Simulation summary

Formula & Symmetry & System & Functional & Remark & Result & measured \\
\hline
ReWS$_{4}$ & P-6m2 & fixed TaWS$_{4}$ cell & PBE+D3(BJ) & - & average distance from each atom to its closest neighbor 2.408 Å; average distance from the Re site to its 6 nearest neighbors 2.389 Å & - \\
YGaO3 & C2/m & - & r²SCAN & doubtful: it includes the strain energy of another functional's geometry & ΔH$_{f}$ -2.96 eV/atom & - \\
Fe$_{7}$PtPd$_{6}$ & P4/mmm & - & SevenNet-l3i5 (machine-learned potential) & - & lowest optical phonon frequency at Γ (imaginary shown as negative) 28.68 cm⁻¹ & - \\
Fe$_{3}$Co$_{3}$Si$_{2}$ & R3m & -3% (0001) biaxial strain & LDA & - & magnetic moment 1.30 μB per atom & unstrained Fe1.5Co1.5Si (alloy, Fm-3m): saturation moment per atom = 1.405 μB (1.8 K, SQUID magnetometry) \\
Si$_{2}$GeO$_{6}$ & C222 & +2% (001) biaxial strain & GGA-PBEsol & - & theoretical minimum direct band gap 4.831 eV & - \\
BiSbSeTe$_{2}$ & C2/m & C2/m atomic arrangement with 67% mixed pairs & PET-OMat-S+D3(BJ) (machine-learned potential) & - & ΔH$_{f}$ -0.25 eV/atom & - \\
NbW$_{3}$S$_{8}$ & P-6m2 & +1.2% (0001) biaxial strain & PBE+D3(BJ) & - & ΔE vs. the undeformed cell 4.223 meV per atom; average in-plane normal stress (+ tensile, − compressive) 3.286 GPa & - \\
InSc$_{3}$O$_{6}$ & Cm & - & LDA & - & CBM effective mass 0.67 mₑ & - \\
Al$_{2}$GaP$_{2}$As & P3m1 & - & HSE & - & theoretical minimum direct band gap 2.635 eV & - \\
LiPtF$_{6}$ & R-3 & - & LDA & - & D(E) averaged from about 0.2 eV below to about 0.2 eV above E$_{F}$ 0.957 states/eV per atom & - \\
Ga$_{2}$AlP$_{3}$ & P3m1 & - & LDA & - & atomic volume 20.1 Å³/atom & - \\
Cs4ZrSnI12 & R-3m & - & rev-vdW-DF2 & - & CBM effective mass 0.44 mₑ & - \\
rock-salt ZrN & Fm-3m & +1% biaxial strain in the (001) plane & LDA & - & lowest optical phonon frequency at Γ (imaginary shown as negative) 479.9 cm⁻¹ & - \\
MgZnSiGeO6 & R3 & +1% uniaxial strain along [0001], other dimensions held & GGA-PBE & - & average distance from each atom to its closest neighbor 1.868 Å; distance from germanium to the closest atom in its first coordination shell 1.883 Å; maximum first-shell Ge–neighbour separation r$_{max}$ 1.973 Å & - \\
Nb$_{3}$V$_{3}$C$_{4}$ & P4mm & at 2.5 GPa & r²SCAN & - & magnetic moment 0.20 μB per atom & - \\
GaAlSe3 & Cm & - & GGA-PBEsol & - & directionally averaged hole effective mass (harmonic mean) 0.761 mₑ & - \\